{"formula": "TiSiN2O", "sg": "Cc", "case": "+1.2% biaxial strain in the (001) plane", "xc": "MACE-MPA-0+D3(BJ) (machine-learned potential)", "remark": "doubtful: it relaxed to a cell whose proportions differ from the given one's by over 8%", "volume [Å³/atom]": 13.6}
{"formula": "CoPd", "sg": "P4/mmm", "xc": "r²SCAN", "computed band gap [eV]": 0.00, "experiment": "Pd0.5Co0.5 (alloy): band gap = 0 eV (metallic, no gap)"}
{"formula": "ordered Ga0.5Al0.5P", "sg": "P-4m2", "xc": "GGA-PBE", "volume [Å³/atom]": 20.9}
{"formula": "antiperovskite Sc3BPb", "xc": "LDA", "volume [Å³/atom]": 19.1, "experiment": "volume = 19.75 Å³/atom (diffraction)"}